Benchmark for P4O10 (R3c)

### Cohesive energy
| source | value | notes |
|---|---|---|
| r²SCAN | 5.07 eV/atom | calculated |
| expt. | 4.9512 eV per atom | hexagonal, 0 K |

### Volume
| source | value | notes |
|---|---|---|
| r²SCAN | 17.23 Å³/atom | calculated |
| expt. | 14.59 Å³/atom | diffraction |

### Formation energy
| source | value | notes |
|---|---|---|
| r²SCAN | -2.075 eV/atom | calculated |
| expt. | -2984 kJ/mol, or -2.2091 eV/atom | formation enthalpy, hexagonal, 298 K |
| expt. | -360 kcal/mol for P2O5, or -2.23 eV/atom | formation enthalpy, M form, 291 K, from white P, combustion calorimetry |
| expt. | -713.2 kcal/mol, or -2.209 eV/atom | formation enthalpy, hexagonal (H form), 298 K |
| expt. | -3010 kJ/mol, or -2.228 eV/atom | formation enthalpy, hexagonal, 298 K |

### Density
| source | value | notes |
|---|---|---|
| r²SCAN | 1.95 g/cm³ | calculated |
| expt. | 2.3 g/cm³ | H-form |
| expt. | 2.379 g/cm³ | M (rhombohedral), 78 K, gas volumetry |
| expt. | 2.284 g/cm³ | M (rhombohedral), 293 K, pycnometry |
| expt. | 2.28 g/cm³ | hexagonal |